K$_{2}$HgGeSe$_{4}$ (#121) | HSE06 hybrid DFT | ΔE$_{f}$ -0.80 eV atom⁻¹
sodium cadmium iodide (Na$_{2}$CdI$_{4}$) (#121) | B3LYP+SOC | calculated band gap 4.07 eV
HfZrMoRh intermetallic (#99) | r²SCAN+SOC | ΔE$_{f}$ -0.51 eV atom⁻¹
ordered Cd$_{0.75}$Hg$_{0.25}$Se$_{0.5}$S$_{0.25}$Te$_{0.25}$ (#8) | r2SCAN meta-GGA | longest Se bond length in the first coordination shell 2.693 angstrom
potassium lead antimonide (KPbSb) (#186) | DFT-LDA | calculated band gap 0.20 eV
ordered Mg$_{0.25}$Cd$_{0.5}$Zn$_{0.25}$Se (#6) | GW (G₀W₀@r²SCAN) | calculated lowest direct band-gap energy E$_{dir}$ 2.313 eV
ruthenium oxide (RuO$_{2}$) (#136), +5.4% shear, axes [110] and [001] | MVS | average DOS within approximately ±0.2 eV of the Fermi level 0.554 states/eV per atom
TaFePtPd intermetallic (#119), biaxial ε$_{∥}$ = +2%, (001) plane | r2SCAN meta-GGA | average DOS within approximately ±0.2 eV of the Fermi level 0.778 states/eV per atom | mean carrier speed at the Fermi energy 2.797 10⁵ m/s | spin polarisation near the Fermi level -49.72 % | maximum local spin moment 2.649 Bohr magnetons | total energy per atom referenced to zero strain 10.85 meV per atom | average of the two in-plane principal stresses (tension taken as positive) 5.228 GPa
α-Bi2SeO5 (Aem2), +3% biaxial strain in the (001) plane | SevenNet-l3i5+D3(BJ) (machine-learned potential) | total energy per atom referenced to zero strain 6.096 meV per atom | average of the two in-plane principal stresses (tension taken as positive) 1.863 GPa
Na3AuO (Pm-3m), +3% biaxial strain in the (001) plane, other dimensions held | DFT (PBEsol) | lowest ω$_{opt}$(Γ) (< 0 if imaginary) 71.83 cm⁻¹
GaAl$_{2}$B$_{2}$N$_{5}$ (#8), +1.8% shear, axes [001] and [010] | B3LYP | calculated lowest direct band-gap energy E$_{dir}$ 4.973 eV
Rh3PtGa2 (P-3m1), on the lattice of Rh3NiGa2 | vdW-DF2 | calculated band gap 0.00 eV
CaAu$_{4}$ZnIn intermetallic (#119) | GAM | calculated band gap 0.00 eV
AuSr6N (C2/m) | PET-MAD-S 1.6 (machine-learned potential) | volume per atom 39.3 Å3/atom
Na2ScInBr6 (R3) | optPBE-vdW | electron band mass 2.53 m_0
titanium aluminum selenide (TiAlSe) (#129), at the lattice parameters of ZrAlSe | HSE06 hybrid DFT | calculated band gap 0.00 eV
MgPt4PdSb (P4/mmm) | DFT (PBEsol) | resistivity ρ at 300 K 10.9 μΩ cm
silver lead chloride (AgPbCl$_{3}$) (#6) | HSEsol | volume per atom 31.7 Å3/atom
CaHfPt$_{2}$ intermetallic (#123) | r2SCAN meta-GGA | average DOS within approximately ±0.2 eV of the Fermi level 0.506 states/eV per atom | mean carrier speed at the Fermi energy 6.004 10⁵ m/s | direction-averaged ω$_{p}$ 5.500 eV | intraband plasma frequency ω$_{p}$ (E ∥ ab) 5.769 eV | ω$_{p}$ ∥ c 4.916 eV | ρ$_{0λ}$ averaged over transport directions 11.76 10⁻¹⁶ Ω m²
ordered Hg$_{0.25}$Zn$_{0.75}$S$_{0.625}$Se$_{0.375}$ (#156) | r2SCAN meta-GGA | calculated band gap 0.41 eV
InGa3P2Sb2 (P3m1), -1.5% biaxial strain in the (0001) plane | DFT (PBEsol) | average DOS within approximately ±0.2 eV of the Fermi level 0.052 states/eV per atom | total energy per atom referenced to zero strain 5.039 meV per atom | average of the two in-plane principal stresses (tension taken as positive) -2.154 GPa
Sr$_{4}$ZnAu intermetallic (#123) | DFT (PBEsol) (remark: without LO-TO splitting) | highest optical phonon frequency at Γ 123 cm⁻¹
chalcopyrite AgAlTe$_{2}$, biaxial ε$_{∥}$ = +0.8%, (110) plane | HISS+SOC | calculated band gap 2.20 eV; vs expt.: unstrained AgAlTe2 (I-42d): band gap 2.27 eV (300 K, room-temperature measurement quoted from Tell et al.)
W (#72) | r2SCAN meta-GGA | volume per atom 16.3 Å3/atom; vs expt.: W (Im-3m): volume 15.85 Å³/atom (298 K, diffraction)